Simulation summary

BaZnF4 in R-3m; rev-vdW-DF2; calculated minimum direct energy gap: 4.380 eV
hexagonal rhenium diboride, +2% [1-100] uniaxial strain, lateral dimensions fixed; PBEsol+SOC; density of states within about 0.2 eV of the Fermi energy: 0.219 states/eV per atom
Cs3RbPt2Cl12 in P-4m2; DFT (r2SCAN); atomic volume: 30 Å³ per atom
w-boron arsenide; MACE-MPA-0+D3(BJ) (machine-learned potential); atomic volume: 14 Å³ per atom [observed: BAs (F-43m): volume 13.63 Å³/atom (diffraction)]
TiTaRu2 in P4/mmm; MACE-MPA-0 (machine-learned potential); atomic volume: 15 Å³ per atom
Al2SbAs in F-43m; PET-OMAD-S (machine-learned potential); formation energy per atom: -0.2 eV atom⁻¹
CrFeBr6, sheet; hybrid DFT (HSE06); net spin moment: 0.2 μB per atom
Ti4MgZnS8 in F-43m; MACE-MPA-0 (machine-learned potential); atomic volume: 19 Å³ per atom
m-Ni4B3; DFT (LDA); minimum first-shell coordination distance d_min of Ni: 2.019 angstrom; maximum first-shell Ni–neighbour separation r_max: 2.224 angstrom
lithium aluminum bromide (LiAlBr4) in P-4m2; PBE+D3; harmonic average of the effective mass of holes over crystal directions: 0.502 mₑ
Zr3NbTi4Si8 in Pmm2; DFT (PBE); formation energy per atom: -0.5 eV atom⁻¹
Co3Au3Sn2 in R3m, external pressure of 4 GPa; PET-OMat-S (machine-learned potential); atomic volume: 17 Å³ per atom
Bi3As5 in R3m, at 2 GPa; TPSS (remark: doubtful); density of states within about 0.2 eV of the Fermi energy: 0.066 states/eV per atom
LiTiTe2 in P-3m1; DFT (PBEsol) (remark: doubtful); free-carrier plasma energy averaged over all directions: 2.947 eV; unscreened plasma frequency along c: 1.695 eV; out-of-plane (c-axis) ρλ product: 56.65 10⁻¹⁶ Ω m²
ordered Ge0.5Si2.5N4 in I-4, ε_biax = +1.6% in the (001) plane, all other strains zero; PBE+D3; calculated minimum direct energy gap: 3.470 eV
Ga3Al2Sb5 in R3m; DFT (PBE); lowest zone-center optical phonon frequency (negative if imaginary): 32.16 cm-1